compound  symmetry  system  experiment  theory  remark  result
ZrP5  Cmcm  -  -  HSE03  -  calculated energy band gap 0.00 eV
W2Mo5  C2/m  at 5 GPa  -  DFT (r2SCAN)  -  mean atomic volume 15.5 Å³ per atom
NaAg₂Br₂I  P3m1, #156  (112̄0) biaxial strain, ε = +2%  -  DFT (PBEsol)  -  energy relative to the unstrained structure 2.278 meV/atom; mean biaxial stress (tension positive) 0.733 GPa
BaTiO3  Amm2  at 3 GPa  BaTiO3 (Amm2) at ambient pressure: volume 12.85 Å³/atom (diffraction)  DFT (PBE)  -  mean atomic volume 13.1 Å³ per atom
rhombohedral bismuth iron oxide  -  at 4.5 GPa  BiFeO3 (perovskite): saturation moment per atom 0.01 μB (in a saturating field, 5 K, weak ferromagnetism of canted antiferromagnet, epitaxial film, SQUID magnetometry)  DFT (r2SCAN)  -  net magnetic moment μ 0.00 μB per atom
InBAsSb  R3m, #160  -  -  PET-MAD-S 1.6 (machine-learned potential)  doubtful: it relaxed to a cell whose proportions differ from the given one's by over 8%  minimum optical phonon frequency ω_min at the Γ point (imaginary modes negative) 28.29 cm⁻¹
ScCd₃C  Pm3̄m, #221  -  -  LDA (VWN)  -  calculated energy band gap 0.00 eV
α-nickel sulphide  -  under +1.2% shear between [112̄0] and [11̄00]  unstrained NiS (R3m): highest zone-centre phonon 370 cm⁻¹ (Raman)  CHGNet 0.3.0 (machine-learned potential)  without LO-TO splitting  highest-frequency Γ mode without LO–TO splitting 145 cm⁻¹
ordered CoGe₀.₂₅Si₀.₇₅  R3, #146  (101̄0) biaxial strain, ε = -3%  -  PET-MAD-S 1.6 (machine-learned potential)  -  mean atomic volume 10.5 Å³ per atom
Cs2AgFeCl6  P4/mmm  -  -  DFT (PBEsol)  -  mean atomic volume 26.0 Å³ per atom
yttrium orthoniobate (YNbO₄)  Cmmm, #65  -  -  DFT (PBEsol)  -  minimum optical phonon frequency ω_min at the Γ point (imaginary modes negative) -179.7 cm⁻¹
TiNiAl₄  Amm2, #38  under +3% shear between [100] and [001]  -  MEAM (force field)  -  energy relative to the unstrained structure 2.661 meV/atom; shearing stress (τ) 1.893 GPa
ordered In₀.₅Ga₀.₅N  P3m1, #156  (0001) biaxial strain, ε = +2%  -  GFN1-xTB (tight binding)  -  energy relative to the unstrained structure 5.729 meV/atom; mean biaxial stress (tension positive) 3.016 GPa
rutile-type silicon(IV) oxide  -  -  -  WC  doubtful: it includes the strain energy of another functional's geometry  relative energy vs. the C2/c polymorph 72.27 meV/atom
ordered AlP₀.₅As₀.₅  R3m, #160  at the lattice parameters of Ga₂PAs  -  PBE+D3  -  orientationally averaged effective hole mass (harmonic average) 0.281 m_0
HfWO₅  C2, #5  -  -  DFT (r2SCAN)  -  shortest W–neighbor distance in the first coordination shell 1.782 Å; first-shell W bond distance (max.) 2.135 Å